DFT results

V2O3F [Amm2, No. 38] / r2SCAN+U / largest atomic moment 1.46 μB / magnetisation 0.56 T / lead of parallel spins over the best other order 20 meV per magnetic atom
NdFeO3 (neodymium orthoferrite) [R-3c, No. 167] / r2SCAN (remark: 4f moments left out) / largest atomic moment 3.79 μB / magnetisation 0.00 T / lead of parallel spins over the best other order -326 meV per magnetic atom; vs measured: NdFeO3 (Pnma): ordered moment 4.57 μB (for Fe, 43 K, neutron powder diffraction); NdFeO3 (orthoferrite, Pnma): saturation magnetisation 0.00616 T (weak net moment of canted antiferromagnet)
Mn2LiF6 [P321, No. 150] / r2SCAN+U / largest atomic moment 4.16 μB / magnetisation 1.03 T / lead of parallel spins over the best other order 3 meV per magnetic atom
Pd2FeO6 [P3, No. 143] / r2SCAN+U / largest atomic moment 3.94 μB / magnetisation 0.13 T / size of the spin polarisation at Fermi level 100 % / lead of parallel spins over the best other order -14 meV per magnetic atom
Cs2KMoF6 [Fm-3m] / PBE / largest atomic moment 1.70 μB / magnetisation 0.00 T / lead of parallel spins over the best other order -1 meV per magnetic atom
CrNaRb2F6 [Fm-3m, No. 225] / r2SCAN+U / largest atomic moment 2.41 μB / magnetisation 0.24 T / lead of parallel spins over the best other order 0.0 meV per magnetic atom
WSrLiF8 [I-4, No. 82] / r2SCAN+U / largest atomic moment 0.50 μB / magnetisation 0.08 T / lead of parallel spins over the best other order 0.0 meV per magnetic atom
MnZrGe [Pnma, No. 62] / PBE / largest atomic moment 2.67 μB / magnetisation 0.00 T / size of the spin polarisation at Fermi level 0.0 % / lead of parallel spins over the best other order -65 meV per magnetic atom